DFT results

Compound & Space group & Method & Result & experiment \\
\hline
FePd3O6 & Cmmm & HSE06 & max abs(m) in Fe atomic spheres 3.55 Bohr magnetons & - \\
Rb$_{4}$U$_{3}$NbO$_{12}$ & No. 229 & HSE06 & max abs(m) in U atomic spheres 0.89 Bohr magnetons & - \\
FeAsO4 & Pmn21 & HSE06 & max abs(m) in Fe atomic spheres 4.04 Bohr magnetons & FeAsO4 (P21/c): ordered moment = 4.01 μB (for Fe, 4.2 K, time-of-flight neutron powder diffraction) \\
Ca$_{2}$Nb$_{3}$O$_{8}$ & No. 12 & HSE06 & max abs(m) in Nb atomic spheres 0.41 Bohr magnetons & - \\
Ta2NbTe2Se4 & P3m1 & HSE06 & max abs(m) in Nb atomic spheres 0.62 Bohr magnetons; max abs(m) in Ta atomic spheres 0.51 Bohr magnetons & - \\
Li$_{2}$Mn(CO$_{3}$)(SO$_{4}$) & No. 11 & HSE06 & max abs(m) in Mn atomic spheres 4.24 Bohr magnetons & - \\
perovskite ScVO$_{3}$ & - & HSE06 & max abs(m) in V atomic spheres 1.51 Bohr magnetons & - \\
RaFeAtO6 & P312 & HSE06 & max abs(m) in Fe atomic spheres 4.05 Bohr magnetons & - \\
Na4CrO4 & P-1 & HSE06 & max abs(m) in Cr atomic spheres 1.53 Bohr magnetons & - \\
Cu$_{2}$VS$_{4}$ & No. 111 & HSE06 & max abs(m) in Cu atomic spheres 0.17 Bohr magnetons; max abs(m) in V atomic spheres 0.15 Bohr magnetons; max abs(m) in S atomic spheres 0.13 Bohr magnetons & - \\
Ba$_{3}$YNb$_{2}$O$_{9}$ & No. 164 & HSE06 & max abs(m) in Nb atomic spheres 0.18 Bohr magnetons & - \\
Mn$_{3}$F$_{8}$ & No. 9 & HSE06 & max abs(m) in Mn atomic spheres 4.23 Bohr magnetons & - \\
Ba$_{2}$NiO$_{4}$ & No. 139 & HSE06 & max abs(m) in Ni atomic spheres 0.98 Bohr magnetons; max abs(m) in O atomic spheres 0.29 Bohr magnetons & - \\
Ca2NiAuN & P4/mmm & HSE06 & max abs(m) in Ni atomic spheres 0.71 Bohr magnetons; max abs(m) in N atomic spheres 0.25 Bohr magnetons & - \\
CaLa3Rh4O12 & Pm & HSE06 & max abs(m) in Rh atomic spheres 0.23 Bohr magnetons; max abs(m) in O atomic spheres 0.15 Bohr magnetons & - \\
Tl$_{3}$Re$_{2}$NBr$_{10}$ & No. 139 & HSE06 & max abs(m) in Re atomic spheres 0.82 Bohr magnetons; max abs(m) in N atomic spheres 0.34 Bohr magnetons & - \\
CaLaFeSnO$_{6}$ & No. 7 & HSE06 & max abs(m) in Fe atomic spheres 4.05 Bohr magnetons & - \\
K$_{2}$NiZr$_{2}$F$_{12}$·6H$_{2}$O & No. 14 & HSE06 & max abs(m) in Ni atomic spheres 1.75 Bohr magnetons & - \\
orthorhombic Li₂AgSiF₈ & Cmmm & HSE06 & max abs(m) in Ag atomic spheres 0.59 Bohr magnetons; max abs(m) in F atomic spheres 0.11 Bohr magnetons & - \\
RbHg$_{2}$MnCl$_{8}$ & No. 2 & HSE06 & max abs(m) in Mn atomic spheres 3.71 Bohr magnetons & - \\
FeGa$_{2}$VO$_{6}$ & No. 15 & HSE06 & max abs(m) in Fe atomic spheres 3.49 Bohr magnetons; max abs(m) in V atomic spheres 0.80 Bohr magnetons & - \\
Ca$_{3}$Fe$_{2}$O$_{5}$Br$_{2}$ & No. 139 & HSE06 & max abs(m) in Fe atomic spheres 3.81 Bohr magnetons & - \\
CoFeAlO$_{4}$ & No. 76 & HSE06 & max abs(m) in Fe atomic spheres 4.04 Bohr magnetons; max abs(m) in Co atomic spheres 2.64 Bohr magnetons; max abs(m) in O atomic spheres 0.21 Bohr magnetons & - \\
CoFe$_{5}$(PO$_{4}$)$_{6}$ & No. 146 & HSE06 & max abs(m) in Fe atomic spheres 4.16 Bohr magnetons; max abs(m) in Co atomic spheres 3.10 Bohr magnetons; max abs(m) in O atomic spheres 0.10 Bohr magnetons & - \\
MnIn$_{2}$O$_{5}$ & No. 62 & HSE06 & max abs(m) in Mn atomic spheres 2.56 Bohr magnetons & - \\
CsCdVCl$_{6}$ & No. 5 & HSE06 & max abs(m) in V atomic spheres 1.75 Bohr magnetons & - \\
Na$_{2}$TlCrBr$_{6}$ & No. 146 & HSE06 & max abs(m) in Cr atomic spheres 2.95 Bohr magnetons & - \\
CsCuRhF$_{6}$ & No. 74 & HSE06 & max abs(m) in Cu atomic spheres 0.83 Bohr magnetons & - \\
Sc$_{2}$NiGe$_{2}$ & No. 12 & HSE06 & max abs(m) in Sc atomic spheres 0.21 Bohr magnetons; max abs(m) in Ni atomic spheres 0.11 Bohr magnetons & - \\
SrCo$_{3}$Pd$_{4}$O$_{12}$ & No. 204 & HSE06 & max abs(m) in Co atomic spheres 2.24 Bohr magnetons & - \\
OsNF$_{3}$ & No. 63 & HSE06 & max abs(m) in N atomic spheres 0.44 Bohr magnetons; max abs(m) in Os atomic spheres 0.42 Bohr magnetons & - \\
CeHg$_{2}$In$_{3}$Br$_{6}$ & No. 12 & HSE06 & max abs(m) in Ce atomic spheres 0.99 Bohr magnetons & - \\